Computed values

Crystal	Symmetry	Case	Method	Remark	Result	measured
Ba$_3$O	Cmme	-	PBEsol	-	density of states within about 0.2 eV of the Fermi level 1.216 states/eV per atom	-
CaIr$_3$Ti$_2$ (101) surface	P4/mmm	8.7 Å thin film	HSE06	-	density of states within about 0.2 eV of the Fermi level 0.361 states/eV per atom	-
β-silver aluminium oxide	-	aluminum-site indium, 1/8 substitution	r²SCAN	-	substitution energy 4.64 eV	-
PdPtGe	P63mc	(10-10) surface, 3.5 Å film	PET-OMAD-S (machine-learned potential)	-	surface energy 1.67 J/m²	-
CuLaPdZn	R3m	neutral vacant zinc site, 32-atom supercell	r²SCAN	-	mean outward shift of the defect site's first shell of neighbours -0.050 Å; largest shift of a host atom 0.107 Å	-
Ba$_3$Ge$_3$PbSn$_2$Sr$_3$	C2	-	optB86b-vdW	-	density of states within about 0.4 eV of the Fermi level 0.443 states/eV per atom	-
CaYRh4Sn2	P-6m2	-	r2SCAN+SOC	doubtful: it includes the strain energy of another functional's geometry	formation energy -0.66 eV per atom	-
Pb2SnS2Se	Pm	neutral Se vacancy (next to 4 Pb and 2 Sn), 24-atom cell	r²SCAN	-	computed gap between filled and empty levels 0.000 eV	-
Ag$_6$Pd$_2$Pt (100) surface	C2/m	16.9 Å thin film	HSE06	-	computed band gap 0.00 eV	-
TaSe$_2$ (tantalum(IV) selenide)	R-3m	2D sheet, layer count 3	rVV10	-	work function 4.83 eV	TaSe2 (P63/mmc): work function 5.5 eV (film, 4 layers, in-situ ultraviolet photoemission)
wurtzite-stannite Cu$_2$MgSe$_4$Si	-	copper-site cadmium, 1/8 substitution	EV93	-	computed widest gap near the Fermi level 1.106 eV; computed gap between filled and empty levels 0.000 eV	-
Cu$_2$Pt	-	(001)-oriented film, roughly 11 Å in thickness, outermost Cu sites occupied by Ni	r²SCAN	doubtful	work function 5.31 eV	-
ZrCoGa	P-62m	-	PBEsol+DMFT	-	largest lasting moment of a d shell in the paramagnet 0.255 μB; largest instantaneous moment of a d shell 1.441 μB; mass enhancement of the quasiparticles 1.265	-
PdSr$_2$	Pnma	-	PBEsol	-	density of states within about 0.4 eV of the Fermi level 0.517 states/eV per atom	-
LaO$_{12}$Ta$_4$	Im-3m	tantalum-site antimony, 1/8 substitution	r2SCAN+SOC	-	density of states within about 0.4 eV of the Fermi level 0.374 states/eV per atom	-
NbRu5	Cmmm	-	vdW-DF3-opt1	-	density of states within about 0.2 eV of the Fermi level 1.058 states/eV per atom	-
InNi$_3$Se$_2$Sn	R-3m	-	r²SCAN	-	lattice constant a 5.442 Å; lattice constant c 13.99 Å	-
C$_{12}$Hf$_3$Si$_6$W$_2$Zr	P31m	-	r²SCAN	-	formation energy -0.08 eV per atom	-
CS$_3$Sc$_4$ (100) surface	I4/mmm	12.6 Å thin film	r²SCAN	-	mean distance to the nearest neighbour 2.383 Å; distance between the film's outermost nuclei 10.57 Å; shortest distance between two atoms 2.179 Å	-
CuF$_5$Zn	C2/c	fluorine-site oxygen (site 1 of 3), 1/20 substitution	PBEsol+DMFT	not the ground state	largest lasting moment of a d shell in the paramagnet 1.818 μB; largest instantaneous moment of a d shell 1.861 μB	-
Ta6Ni7	R-3m	(10-11) surface, 12.3 Å film	r²SCAN	-	work function 4.31 eV	-
AgAl$_4$Ge$_2$La	R-3m	neutral germanium-on-aluminum antisite defect (4-fold site), 32-atom supercell	PBEsol	-	density of states within about 0.4 eV of the Fermi level 0.315 states/eV per atom	-
V$_3$S$_4$ (trivanadium tetrasulfide)	P6$_3$/m	sulfur-site bromine (4-fold site), 6.25% Br doping	optB88-vdW	-	density of states within about 0.4 eV of the Fermi level 0.543 states/eV per atom	-
Mg2Au9	C2/m	-	PBEsol	without LO-TO splitting	highest zone-center phonon frequency 244 cm⁻¹	-
InMg$_2$Pt$_2$Zn	P-4m2	-	SevenNet-l3i5 (machine-learned potential)	-	volume 20.4 Å³ per atom	-
AlGe$_2$Pd$_7$ (100) surface	I4/mmm	6.0 Å thin film	HISS	-	density of states within about 0.2 eV of the Fermi level 0.263 states/eV per atom	-
AsS$_2$Sc$_3$	C2/m	arsenic-site germanium, 1/5 substitution	LDA	-	density of states within about 0.4 eV of the Fermi level 0.445 states/eV per atom	-
Ge$_2$La$_2$Pd$_5$	P4/mmm	neutral germanium-on-palladium antisite defect (14-fold site), 36-atom supercell	TASK	-	density of states within about 0.4 eV of the Fermi level 0.355 states/eV per atom	-
Br$_2$CaH$_2$O$_2$Pb (010) surface	Cm	9.7 Å thin film	r2SCAN+rVV10	-	electron affinity 2.54 eV	-
Sc4Ta2BC3	P1	-	r²SCAN	-	transverse speed of sound in a polycrystal 3.940 km/s; elastic Debye temperature 525.2 K	-
CoNbPb	F-43m	-	PBEsol	-	longitudinal speed of sound in a polycrystal 4.725 km/s; transverse speed of sound in a polycrystal 2.447 km/s; elastic Debye temperature 312.1 K	-
HfO$_2$ (hafnium(IV) oxide)	P4$_2$/nmc	hafnium-site vanadium, 1/16 substitution	PBEsol	-	net spin moment of the cell 1 μB; largest spin moment on one atom 0.780 μB	-